First-principles data

We ran SevenNet-l3i5 (machine-learned potential) on Cr2SbTe6 (#162) (remark: doubtful: it relaxed to a cell whose proportions differ from the given one's by over 8%) and found that its B_0 is 16 GPa.
When TaTi2 (#227) is calculated with DFT-r2SCAN, the B_0 is 139 GPa.
We ran DFT-PBEsol on Cs2TlAlCl6 (#225) (at the lattice parameters of Cs2TlRhCl6) and found that its B_0 is 29 GPa.
We ran CHGNet 0.3.0 (machine-learned potential) on NiVF6 (#148) (remark: not the ground state) and found that its B_0 is 21 GPa.
We ran DFT-PBEsol on Cu4GeTe5 (#166) and found that its B_0 is 80 GPa.
We ran PET-OMat-S (machine-learned potential) on CoRuNi2Si4 (#99) and found that its B_0 is 192 GPa.
When LiSr2AgP2 (#187) is calculated with SevenNet-0 (machine-learned potential), the B_0 is 50 GPa.
When ScSb (#194) (starting from the NiAs-type structure) is calculated with DFT-HSE06, the B_0 is 71 GPa. Experiment gives ScSb (Fm-3m) a bulk modulus of 58 GPa (powder, synchrotron X-ray diffraction under pressure).
When TiWIr6 (#187) is calculated with SevenNet-0 (machine-learned potential), the B_0 is 316 GPa.
We ran PET-OMat-S (machine-learned potential) on Cu2ZnSiS3Te (#38) (Cm ordering, 42% unlike pairs) and found that its B_0 is 68 GPa.
We ran DFT-PBEsol on Sr2Mg2ZnHg3Si4 (#8) (at the lattice parameters of Sr2Mg2ZnCu3Si4) and found that its B_0 is 110 GPa.
We ran DFT-PBEsol on Cd5BeSe4Te2 (P3m1) and found that its B_0 is 49 GPa.